Task: estimate the DFT-r2SCAN result for LaPdF7 (P21/c).
Answer: dE_g/dP 30.2 meV/GPa, calculated band-gap deformation potential dE_g/d ln V -1.17 eV, calculated direct-gap volume deformation potential aV -1.15 eV and K 38.7 GPa

Task: estimate the r2SCAN+rVV10 result for AgBi₂Cl₈ (P1̄, no. 2).
Answer: dE_g/dP -62.1 meV/GPa, calculated band-gap deformation potential dE_g/d ln V 0.60 eV, calculated direct-gap volume deformation potential aV 0.54 eV, d(log moment)/d(log volume) 0.77 and K 9.6 GPa

Task: estimate the DFT-r2SCAN result for Ba₂AgCuS₂F₂ (P4̄m2, no. 115).
Answer: dE_g/dP 62.6 meV/GPa, calculated band-gap deformation potential dE_g/d ln V -3.85 eV, calculated direct-gap volume deformation potential aV -3.85 eV and K 61.5 GPa

Task: estimate the r2SCAN+U result for CrSnSbO₆ (P3̄1c, no. 163).
Answer: dE_g/dP 36.8 meV/GPa, calculated band-gap deformation potential dE_g/d ln V -7.64 eV, calculated direct-gap volume deformation potential aV -7.78 eV, d(log moment)/d(log volume) 0.12 and K 208 GPa

Task: estimate the r2SCAN+rVV10 result for Al(OH)₂Br·2H₂O (C2/c, no. 15).
Answer: dE_g/dP 101 meV/GPa, calculated band-gap deformation potential dE_g/d ln V -2.35 eV and K 23.2 GPa

Q: What does r2SCAN+rVV10 give for C₄H₆N₄O (P2₁/c, no. 14)?
A: The dE_g/dP is -67.3 meV/GPa, the calculated band-gap deformation potential dE_g/d ln V is 1.38 eV, the calculated direct-gap volume deformation potential aV is 1.00 eV and the K is 20.5 GPa.

Task: estimate the r2SCAN+U+rVV10 result for Mn₄SiO₄(TeO₃)Cl₂ (P2₁/m, no. 11).
Answer: dE_g/dP -70.8 meV/GPa, calculated band-gap deformation potential dE_g/d ln V 4.35 eV, calculated direct-gap volume deformation potential aV 4.66 eV, d(log moment)/d(log volume) 0.05 and K 61.4 GPa

Task: estimate the r2SCAN+rVV10 result for AlSiS₃ (P3̄1m, no. 162).
Answer: dE_g/dP -137 meV/GPa, calculated band-gap deformation potential dE_g/d ln V 3.81 eV, calculated direct-gap volume deformation potential aV 3.77 eV and K 27.9 GPa

Q: What does r2SCAN+rVV10 give for BPS₄ (I222, no. 23)?
A: The dE_g/dP is -170 meV/GPa, the calculated band-gap deformation potential dE_g/d ln V is 2.25 eV, the calculated direct-gap volume deformation potential aV is 2.12 eV and the K is 13.2 GPa.

Q: What does r2SCAN+rVV10 give for LiH₄IO₆·H₂O (P1̄, no. 2)?
A: The dE_g/dP is 10.0 meV/GPa, the calculated band-gap deformation potential dE_g/d ln V is -0.34 eV, the calculated direct-gap volume deformation potential aV is -0.34 eV and the K is 33.8 GPa.

Task: estimate the DFT-r2SCAN result for Ba₂CdB₆O₁₂ (R3̄, no. 148).
Answer: dE_g/dP 72.0 meV/GPa, calculated band-gap deformation potential dE_g/d ln V -3.93 eV, calculated direct-gap volume deformation potential aV -6.05 eV and K 54.5 GPa

Q: What does DFT-r2SCAN give for BiOsSe (P21/c)?
A: The dE_g/dP is 19.5 meV/GPa, the calculated band-gap deformation potential dE_g/d ln V is -2.55 eV, the calculated direct-gap volume deformation potential aV is -2.31 eV and the K is 130 GPa.

Q: What does DFT-r2SCAN give for Na₂TeO₃ (P2₁/c, no. 14)?
A: The dE_g/dP is -51.8 meV/GPa, the calculated band-gap deformation potential dE_g/d ln V is 2.05 eV, the calculated direct-gap volume deformation potential aV is 1.96 eV and the K is 39.6 GPa.

Q: What does DFT-r2SCAN give for Pr₃Si₂O₈Cl (C2/c, no. 15) (remark: 4f levels left out)?
A: The dE_g/dP is 41.0 meV/GPa, the calculated band-gap deformation potential dE_g/d ln V is -4.58 eV, the calculated direct-gap volume deformation potential aV is -4.58 eV and the K is 112 GPa.

Task: estimate the r2SCAN+U result for LiCo₂O₄ (P2/m, no. 10).
Answer: dE_g/dP -20.3 meV/GPa, calculated band-gap deformation potential dE_g/d ln V 1.74 eV, calculated direct-gap volume deformation potential aV 1.40 eV, d(log moment)/d(log volume) 1.12 and K 85.7 GPa

Q: What does DFT-r2SCAN give for NaHF₂ (Pnnm, no. 58)?
A: The dE_g/dP is 110 meV/GPa, the calculated band-gap deformation potential dE_g/d ln V is -3.98 eV, the calculated direct-gap volume deformation potential aV is -4.22 eV and the K is 36.2 GPa.

Q: What does r2SCAN+rVV10 give for Cs2MnP2Se6 (P21/c)?
A: The dE_g/dP is -60.7 meV/GPa, the calculated band-gap deformation potential dE_g/d ln V is 1.12 eV, the calculated direct-gap volume deformation potential aV is 1.08 eV, the d(log moment)/d(log volume) is 0.03 and the K is 18.4 GPa.

Task: estimate the DFT-r2SCAN result for TiS₂ (I4/m, no. 87).
Answer: dE_g/dP -68.1 meV/GPa, calculated band-gap deformation potential dE_g/d ln V 3.13 eV, calculated direct-gap volume deformation potential aV 3.20 eV and K 46.0 GPa
When TiS2 (P-3m1) is measured, the bulk modulus is 45.9 GPa.

Task: estimate the r2SCAN+U result for CdMn(CO₃)₂ (R3̄, no. 148).
Answer: dE_g/dP 18.4 meV/GPa, calculated band-gap deformation potential dE_g/d ln V -1.90 eV, calculated direct-gap volume deformation potential aV -1.21 eV, d(log moment)/d(log volume) 0.04 and K 103 GPa

Task: estimate the DFT-r2SCAN result for Nb₃Si(PO₄)₆ (R3, no. 146).
Answer: dE_g/dP 31.3 meV/GPa, calculated band-gap deformation potential dE_g/d ln V -2.19 eV, calculated direct-gap volume deformation potential aV -2.07 eV and K 69.8 GPa

Task: estimate the DFT-r2SCAN result for SrZrO₃ (Imma, no. 74).
Answer: dE_g/dP 18.2 meV/GPa, calculated band-gap deformation potential dE_g/d ln V -2.92 eV and K 160 GPa
As measured, SrZrO3 (Pnma) has a bulk modulus of 157 GPa (powder, quoted from McKnight et al. and Knight and Bull).

Q: What does r2SCAN+U give for Fe₁₄O₁₅ (P1̄, no. 2)?
A: The dE_g/dP is -6.0 meV/GPa, the calculated band-gap deformation potential dE_g/d ln V is 1.02 eV, the d(log moment)/d(log volume) is 0.11 and the K is 170 GPa.

Q: What does DFT-r2SCAN give for SrGe2F11 (Ima2)?
A: The dE_g/dP is 53.4 meV/GPa, the calculated band-gap deformation potential dE_g/d ln V is -1.86 eV, the calculated direct-gap volume deformation potential aV is -2.13 eV, the d(log moment)/d(log volume) is 0.00 and the K is 34.8 GPa.

Q: What does DFT-r2SCAN give for La3In2Ga3O12 (Ia-3d)?
A: The dE_g/dP is 33.0 meV/GPa, the calculated band-gap deformation potential dE_g/d ln V is -4.93 eV, the calculated direct-gap volume deformation potential aV is -4.93 eV and the K is 149 GPa.